How well do first-principles methods describe C6H6IKO4S (P21/c)?

Volume. In the lab it is 13.53 Å³/atom (296 K, diffraction). Calculations give 12.7 Å³/atom with r2SCAN+rVV10.